First-principles data

In experiments on PbBr2 (Pnma), the volume is 30.34 Å³/atom (diffraction).
Task: estimate the HSE06+D3 result for cotunnite-type plumbous bromide (space group Pnma).
Answer: average volume per atom 29.4 A^3/atom